compound & space group & system & theory & remark & result & experimental value \\
\hline
ZrCrN2 & P-6m2 & - & PBEsol & not the ground state & density 5.783 g/cm³; mean distance to the nearest neighbour 2.093 Å; lattice constant a 3.625 Å; lattice constant c 4.321 Å; mean distance from the Cr site to its 5 nearest neighbours 2.120 Å & - \\
AsBi$_2$ClY$_2$ & P3m1, trigonal & lattice parameters set to Y$_2$Bi$_2$PCl values & r2SCAN+rVV10 & - & density of states within about 0.4 eV of the Fermi level 0.637 states/eV per atom & - \\
B$_4$Fe$_7$Mn & Amm2, orthorhombic & at 2.5 gigapascals & PBE & - & volume 9 Å³ per atom & - \\
CsF$_2$I & R$\bar{3}$m, rhombohedral & - & PBE+D3(BJ) & - & hole mass (harmonic mean over directions) 2.111 m_e & - \\
GeO$_6$Si$_2$ & C2, monoclinic & - & PBE & - & mean electron mass 0.56 electron masses & - \\
Cr$_2$GeSiTe$_6$ & R3, rhombohedral & shear strain of +1.5% between the [1$\bar{1}$00] and [11$\bar{2}$0] directions & rVV10 & - & net moment 0.6 μB per atom & - \\
AuLi$_2$Sb & F$\bar{4}$3m, cubic & +0.8% [111] uniaxial strain & MACE-MPA-0 (machine-learned potential) & - & volume 18 Å³ per atom & unstrained AuLi2Sb (F-43m): volume = 16.71 Å³/atom (diffraction) \\
O$_5$TaV & I4mm, tetragonal & - & PBE & doubtful: the gap is so narrow that the bands may be crossed or inverted & theoretical band gap 0.1 eV & - \\
B20 RuGe & P213 & - & SCAN & - & theoretical smallest direct gap 0.303 eV & band gap = 0.15 eV (B20 cubic, ceramic, electrical resistivity) \\
S$_2$Te$_2$VW & P3m1, trigonal & +4.5% (0001) biaxial strain & LDA & - & density of states at the Fermi level 0.520 states/eV per atom; spin polarisation near the Fermi level -70.28 %; largest spin moment on one atom 0.546 μB & - \\
Zr6CN3 & R3 & - & PBE & - & bulk modulus 191 GPa & - \\
Pt2Al3 & P-3m1 & on the lattice of Pt2Ga3 & TPSS & - & density of states within about 0.2 eV of the Fermi level 0.184 states/eV per atom & - \\